First-principles data

* Cr1 In1 Se4 Zn1 (Imma), temp. 600 K: r2SCAN κ_lat (a axis) 2.5 W/mK, κph ∥ b 2.1 W/mK, lattice thermal conductivity along the c axis 2.3 W/mK
* Ba2 Ca1 O6 W1 (I4/m): r2SCAN volume 14.8 A^3/atom [expt.: volume 14.81 Å³/atom (diffraction)]
* Ca3 O7 Ti2 (I4/mmm): r2SCAN volume 12.0 A^3/atom
* LuVO3 (Pnma): r2SCAN+U average on-site force constant of Lu 227 N/m, average on-site force constant of V 338 N/m, average on-site force constant of O 205 N/m
* triclinic ZnMoO4: r2SCAN first moment of the normalized zinc partial phonon density of states 172 cm-1, first moment of the normalized molybdenum partial phonon density of states 297 cm-1, first moment of the normalized oxygen partial phonon density of states 436 cm-1
* monazite-type PuPO4: HSE06 high-frequency dielectric constant 3.48, RI 1.86, optical anisotropy Δn 0.053, normal-incidence reflectivity from ε∞ 0.091, electronic part of the polarisability (αel) 7.98 Å³ per formula unit
* La1 O2 Te1 Y1 (I4mm): r2SCAN Fröhlich coupling constant α for holes 2.09, polaronic binding energy of a hole 78 meV, hole-polaron mass m_pol 1.0 mₑ, effective longitudinal optical phonon frequency 36 meV
* Au1 Mg2 Sr1 (Cmcm): PBEsol + spin-orbit coupling intrinsic resistivity at 300 K 25.0 micro-ohm cm
* Bi2 Mg1 Se4 (R-3m), temp. 300 K: r2SCAN+rVV10 phonon thermal conductivity 2.0 W/mK, lattice thermal conductivity κ_pure of isotopically pure material 2.0 W/mK, κph with boundary scattering for 100 nm grains 1.4 W/mK, lattice thermal diffusivity (D_lat) 1.3 mm²/s, volumetric heat capacity at constant volume 1.50 MJ/(m³ K), mode-heat-capacity-weighted average anharmonic linewidth as a percentage of frequency 3.6
* cubic perovskite AgZnF3, electrons in the conduction band: HSE06 + spin-orbit coupling S at carrier concentration 1e+18 cm⁻³ and T = 900 K -535 μV K⁻¹, S at carrier concentration 1e+19 cm⁻³ and T = 900 K -338 μV K⁻¹, S at carrier concentration 1e+20 cm⁻³ and T = 900 K -156 μV K⁻¹
* Na1 P1 Pd1 S4 (I4/mcm), electrons in the conduction band: HSE06 + spin-orbit coupling S at carrier concentration 1e+18 cm⁻³ and T = 900 K -688 μV K⁻¹, S at carrier concentration 1e+19 cm⁻³ and T = 900 K -489 μV K⁻¹, S at carrier concentration 1e+20 cm⁻³ and T = 900 K -294 μV K⁻¹, S at carrier concentration 1e+21 cm⁻³ and T = 900 K -113 μV K⁻¹
* Ba3YInS6 (R-3c): r2SCAN+rVV10 root-mean-square displacement of Ba along one axis at 298 K 0.098 Å, root-mean-square displacement of Y along one axis at 298 K 0.087 Å, root-mean-square displacement of In along one axis at 298 K 0.087 Å, root-mean-square displacement of S along one axis at 298 K 0.097 Å
* Ge1 Li8 O6 (P63cm): r2SCAN switching energy barrier ΔE (upper limit) 98.5 meV/atom, upper bound to the double-well depth of the polar distortion 98.5 meV/atom, upper bound on the ideal switching field 281 MV/cm, energy difference ΔE (non-polar reference minus polar structure) 98.5 meV/atom
* Nd2Co(SO4)2(TeO3)2 (P-1): r2SCAN+U first moment of the normalized neodymium partial phonon density of states 138 cm-1, first moment of the normalized cobalt partial phonon density of states 213 cm-1, first moment of the normalized tellurium partial phonon density of states 184 cm-1, first moment of the normalized sulfur partial phonon density of states 683 cm-1, first moment of the normalized oxygen partial phonon density of states 470 cm-1
* Ba1 H1 I1 (P4/nmm), p-type transport: r2SCAN + spin-orbit coupling maximum power factor per unit relaxation time (PF/τ) at 300 K 5.8 ×10¹⁰ W/(m K² s), maximum power factor per unit relaxation time (PF/τ) at 600 K 16 ×10¹⁰ W/(m K² s), maximum power factor per unit relaxation time (PF/τ) at 900 K 26 ×10¹⁰ W/(m K² s)
* α-BeSO4, p-type transport: r2SCAN + spin-orbit coupling (remark: The holes are so heavy that they may hop rather than move in bands, which the calculation assumes) S at carrier concentration 1e+18 cm⁻³ and T = 600 K 914 μV K⁻¹, S at carrier concentration 1e+19 cm⁻³ and T = 600 K 716 μV K⁻¹, S at carrier concentration 1e+20 cm⁻³ and T = 600 K 517 μV K⁻¹, S at carrier concentration 1e+21 cm⁻³ and T = 600 K 319 μV K⁻¹